{"compound": "tetragonal AlCuSc2", "space_group": "P4/mmm, no. 123", "method": "r2SCAN meta-GGA", "unit-cell edge length a [angstrom]": 3.237, "unit-cell parameter c [angstrom]": 6.951, "theoretical density [g/cm3]": 4.113, "⟨dNN⟩ [angstrom]": 2.837}
{"compound": "rhombohedral vanadium disulfide", "space_group": "R3m, no. 160", "system": "[1-100] axis strained uniaxially by -2.4%", "method": "r2SCAN+D3(BJ)", "unit-cell edge length a [angstrom]": 3.119, "unit-cell parameter c [angstrom]": 18.02, "theoretical density [g/cm3]": 3.717, "⟨dNN⟩ [angstrom]": 2.330, "shortest bond length from S to its first coordination sphere [angstrom]": 2.329, "maximum distance from S to its first-shell neighbors [angstrom]": 2.353}
{"compound": "tetragonal InZn2AgO4", "space_group": "I-42m, no. 121", "method": "r2SCAN meta-GGA", "unit-cell edge length a [angstrom]": 4.758, "unit-cell parameter c [angstrom]": 9.728, "theoretical density [g/cm3]": 6.296, "⟨dNN⟩ [angstrom]": 2.033}
{"compound": "rhombohedral ordered Mg0.25Cd0.25Zn0.5S", "space_group": "R3m, no. 160", "method": "r2SCAN meta-GGA", "unit-cell edge length a [angstrom]": 3.938, "unit-cell parameter c [angstrom]": 38.87, "theoretical density [g/cm3]": 3.777, "⟨dNN⟩ [angstrom]": 2.375}
{"compound": "alpha-IrV", "system": "[100] axis strained uniaxially by -1.5%", "method": "r2SCAN meta-GGA", "unit-cell edge length a [angstrom]": 5.657, "lattice constant b [angstrom]": 6.779, "unit-cell parameter c [angstrom]": 2.817, "theoretical density [g/cm3]": 14.95, "⟨dNN⟩ [angstrom]": 2.475, "shortest bond length from Ir to its first coordination sphere [angstrom]": 2.638, "experiment": "IrV (Cmmm): a = 5.791, b = 6.756, c = 2.796 Å (diffraction, on the paper's own axes)"}
{"compound": "ScGeSbSe4", "space_group": "R3m", "method": "r2SCAN+rVV10", "unit-cell edge length a [angstrom]": 3.896, "unit-cell parameter c [angstrom]": 39.97, "theoretical density [g/cm3]": 5.263, "⟨dNN⟩ [angstrom]": 2.684}
{"compound": "trigonal zinc silicate", "space_group": "P-3m1, no. 164", "method": "r2SCAN meta-GGA", "unit-cell edge length a [angstrom]": 5.956, "unit-cell parameter c [angstrom]": 4.842, "theoretical density [g/cm3]": 4.975, "⟨dNN⟩ [angstrom]": 1.774, "experiment": "Zn2SiO4 (willemite, R-3): density 4 g/cm³ (specific gravity)"}
{"compound": "monoclinic VZrSi2O7", "space_group": "C2, no. 5", "method": "r2SCAN meta-GGA", "unit-cell edge length a [angstrom]": 6.545, "lattice constant b [angstrom]": 8.500, "unit-cell parameter c [angstrom]": 4.726, "theoretical density [g/cm3]": 4.008, "⟨dNN⟩ [angstrom]": 1.709, "∠(a, c) of the conventional cell [°]": 102.0}